{"formula": "Zr10Ga6N", "sg": "P-31m", "case": "point defect N(Ga)⁰, 34-atom simulation cell", "xc": "DFT-HSE06", "density of states within about 0.4 eV of the Fermi level [states/eV per atom]": 0.563}
{"formula": "NiCuSn2", "sg": "Pmma", "case": "neutral Ni vacancy, 32-atom cell, from the pure elements", "xc": "BLYP", "remark": "doubtful: it includes the strain energy of another functional's geometry", "formation energy [eV]": -0.13}
{"formula": "BaVAsO6", "sg": "P312", "case": "point defect Li(i)⁰, 27-atom simulation cell", "xc": "DFT-PBEsol", "computed widest gap near the Fermi level [eV]": 1.461, "computed gap between filled and empty levels [eV]": 0.000}
{"formula": "AsP", "sg": "R-3m", "case": "two-dimensional crystal, 2-layer-thick film", "xc": "PBEsol+D3", "computed smallest direct gap [eV]": 1.645, "measured": "bulk AsP (alloy, Cmce): band gap = 0.23 eV (FTIR absorption)"}
{"formula": "BaPdGa", "sg": "P63/mmc", "case": "neutral O interstitial, 24-atom cell", "xc": "optB88-vdW", "density of states within about 0.4 eV of the Fermi level [states/eV per atom]": 0.693}
{"formula": "Sr2Bi2O2S3", "sg": "C2/m", "case": "point defect Sb(S) (10-fold site), 1 out of 9", "xc": "DFT (LDA)", "net spin moment of the cell [μB]": 0.993, "largest spin moment on one atom [μB]": 0.220}
{"formula": "Sr2Ca2Si3GeN4", "sg": "Pm", "xc": "DFT (LDA)", "remark": "doubtful: it includes the strain energy of another functional's geometry", "energy of mixing from SrCaGe2N2 and SrCaSi2N2 in the P21/m structure [meV/atom]": 6.112}
{"formula": "TiMoSe4", "sg": "Cm", "case": "two-dimensional crystal, 1-layer-thick film", "xc": "rVV10", "cleavage energy [J/m²]": 0.48}
{"formula": "MgYNiCu", "sg": "F-43m", "case": "point defect Mg(Cu)⁰, 32-atom simulation cell", "xc": "DFT (LDA)", "density of states within about 0.4 eV of the Fermi level [states/eV per atom]": 0.682}
{"formula": "Zn5SeTe4", "sg": "Cm", "case": "(010) surface, 4.2 Å film", "xc": "DFT-HSE06", "computed smallest direct gap [eV]": 3.300}
{"formula": "ZrTiNb2Ni4Si8", "sg": "I4mm", "xc": "DFT-HSE06", "remark": "doubtful: it includes the strain energy of another functional's geometry", "formation energy [eV per atom]": -0.62}
{"formula": "ZrAu4", "sg": "I4/mmm", "xc": "HSEsol", "computed band gap [eV]": 0.00}
{"formula": "chalcopyrite CuAlS2", "case": "point defect Hf(Al), 1 out of 10", "xc": "r2SCAN+D3(BJ)", "net spin moment of the cell [μB]": 1, "largest spin moment on one atom [μB]": 0.448}
{"formula": "Au5Ag4Al", "sg": "P4/mmm", "case": "(110) surface, 6.2 Å film", "xc": "DFT-PBEsol", "computed band gap [eV]": 0.00}
{"formula": "Co3B", "sg": "Pnma", "case": "(100) facet, 12.7 Å slab", "xc": "r2SCAN+rVV10", "density of states within about 0.2 eV of the Fermi level [states/eV per atom]": 0.766, "spin polarisation near the Fermi level [%]": -50.07, "largest spin moment on one atom [μB]": 1.931}
{"formula": "elpasolite K2LiAlH6", "xc": "DFT-r2SCAN", "longitudinal speed of sound in a polycrystal [km/s]": 6.487, "transverse speed of sound in a polycrystal [km/s]": 4.080, "elastic Debye temperature [K]": 589.8}
{"formula": "CaCo6As4", "sg": "P-6m2", "case": "Pd substituting for Co (11-fold site), 1 in 18", "xc": "MACE-MPA-0 (machine-learned potential)", "substitution energy [eV]": 0.12}
{"formula": "Ni3PdB2", "sg": "Pm", "xc": "DFT-PBEsol", "computed band gap [eV]": 0.00}
{"formula": "TiSiC2", "sg": "P3m1", "case": "(11-20) surface, 6.5 Å film", "xc": "DFT-PBEsol", "surface energy [J/m²]": 2.09}
{"formula": "MnNi4Ge6", "sg": "I-42m", "xc": "PBEsol+DMFT", "largest lasting moment of a d shell in the paramagnet [μB]": 3.772, "largest instantaneous moment of a d shell [μB]": 3.880}
{"formula": "Co3PdNi2", "sg": "P4/mmm", "xc": "EAM (force field)", "shear modulus (Hill average) [GPa]": 64.11, "Young's modulus (Hill average) [GPa]": 171.4, "elastic constant C11 [GPa]": 277.3, "elastic constant C12 [GPa]": 95.68, "elastic constant C13 [GPa]": 155.5, "elastic constant C33 [GPa]": 206.2}
{"formula": "In2GaF6", "sg": "C2/m", "xc": "DFT-r2SCAN", "lattice constant a [Å]": 7.996, "lattice constant b [Å]": 7.228, "lattice constant c [Å]": 4.847, "density [g/cm³]": 5.295, "mean distance to the nearest neighbour [Å]": 1.940, "mean distance from Ga to its 6 nearest neighbours [Å]": 1.892}
{"formula": "La2Cu2GeSn", "sg": "P-6m2", "case": "point defect Sn(Ge)⁰, 24-atom simulation cell", "xc": "DFT-HSE06", "density of states within about 0.4 eV of the Fermi level [states/eV per atom]": 0.280}
{"formula": "RhCo3", "sg": "P63/mmc", "case": "(0001) facet, 6.1 Å slab", "xc": "MACE-MPA-0 (machine-learned potential)", "surface energy [J/m²]": 2.02}